DFT results

Crystal; Symmetry; System; lab value; Method; Computed smallest direct gap [eV]
PtHfSe₃Te; P3m1, No. 156; +1.5% biaxial strain in the (0001) plane, other dimensions held; -; r2SCAN; 0.855
Te (tellurium); R3̄, No. 148; at 0.5 GPa; Te (P3221) at ambient pressure: band gap 0.32 eV; r2SCAN+D3(BJ); 0.998